Calculated properties

B2 RuAl [Pm-3m]; optB88-vdW; lattice parameter a: 3.002 angstrom [expt.: a = 2.992 Å (quoted from Fleischer et al.)]
1T-CrTe₂; vdW-DF2; lattice parameter a: 3.993 angstrom; c lattice constant: 6.487 angstrom [expt.: a = 3.788, c = 6.103 Å (powder X-ray diffraction)]
bytízite (Cu₃SbSe₃); optB88-vdW; lattice parameter a: 7.974 angstrom; unit cell dimension b: 10.521 angstrom; c lattice constant: 7.090 angstrom [expt.: a = 7.981, b = 10.604, c = 6.834 Å (powder, X-ray diffraction, on the paper's own axes)]
CsSmCdSe3 [Cmcm]; DFT (PBEsol); lattice parameter a: 4.281 angstrom; unit cell dimension b: 15.812 angstrom; c lattice constant: 11.114 angstrom [expt.: a = 4.3, b = 15.779, c = 11.201 Å (153 K, diffraction, on the paper's own axes)]
Ni₂NbAl [Fm3̄m]; r²SCANh; lattice parameter a: 5.932 angstrom [expt.: a = 5.97 Å]
rock-salt YS [Fm-3m]; r²SCAN+rVV10; lattice parameter a: 5.508 angstrom [expt.: a = 5.466 Å]
LiCaAlF₆ [P3̄1c]; DFT (PBE); lattice parameter a: 5.077 angstrom; c lattice constant: 9.756 angstrom [expt.: a = 5.007, c = 9.642 Å (diffraction)]
Magnéli phase V₄O₇; r²SCAN+U; lattice parameter a: 5.553 angstrom; unit cell dimension b: 6.854 angstrom; c lattice constant: 6.966 angstrom; unit-cell parameter α: 63.31 °; unit cell parameter beta: 71.54 °; lattice angle γ: 76.48 ° [expt.: a = 5.504 Å (four-circle X-ray diffraction, on the paper's own axes)]